DFT results

neptunium telluride (Np3Te4) (I-43d, #220) by r2SCAN+rVV10 → ΔH_f -1.3 eV atom⁻¹
thallium chromium molybdenum chloride (Tl3CrMoCl9) (R3m, #160) by r²SCAN → calculated density 4.83 g/cm^3, energy of cohesion 3.25 eV atom⁻¹
cesium gold oxide (CsAuO) (I4/mmm, #139) by r²SCAN → average volume per atom 27 Å3/atom [observed: volume 26.54 Å³/atom (diffraction)]
BiO(IO3) (bismuth oxyiodate) (P21, #4) by HSE06 → theoretical direct band gap 4.46 eV, calculated density 6.79 g/cm^3, decomposition energy ΔE_d (compound minus competing phases) 65 meV atom⁻¹
NdCuSi (P-6m2) by r²SCAN (remark: 4f moments left out) → maximum local magnetic moment 0.08 μB, magnetization 0.05 T, abs(P(E_F)) 38 %
titanium vanadium oxide (TiV2O7) (P21/m, #11) by HSE06 → theoretical direct band gap 3.64 eV
intermetallic NaCdPb2 (I4/mmm, #139) by LDA → average volume per atom 25 Å3/atom
sodium beryllium phosphide (NaBeP) (P4/nmm, #129) by LAK → calculated density 2.25 g/cm^3, decomposition energy ΔE_d (compound minus competing phases) 38 meV atom⁻¹
ClF5V3 (Cmmm, #65) by r²SCAN → net spin moment 0.0 μB per atom
SrCaPb (Pnma) by GLLB-SC → theoretical GLLB-SC direct–fundamental gap difference 0.00 eV
Al4P2SSi (I-42m, #121) by HSE06+D3 → ΔH_f -0.5 eV atom⁻¹
Ce2NiGe6 (C2/m) by r²SCAN → net spin moment 0.0 μB per atom
intermetallic SrNi2Pd3 (P6/mmm, #191) by r²SCAN → calculated density 8.52 g/cm^3, decomposition energy ΔE_d (compound minus competing phases) 133 meV atom⁻¹, energy of cohesion 4.13 eV atom⁻¹, DOS at E_F 0.84 per eV per atom
H4MgO6Te (P1, #1) by r2SCAN+rVV10 → ΔH_f -1.4 eV atom⁻¹
lutetium tungsten oxide (Lu2WO6) (Aea2, #41) by HSE06 → theoretical E_g 4.0 eV
SiO2 (silica) (P61, #169) by PBE → calculated density 1.93 g/cm^3, decomposition energy ΔE_d (compound minus competing phases) 6 meV atom⁻¹, energy of cohesion 6.38 eV atom⁻¹ [observed: SiO2 (cristobalite): cohesive energy 1845 kJ/mol; SiO2 (hexagonal quartz-like): density 2.65 g/cm³]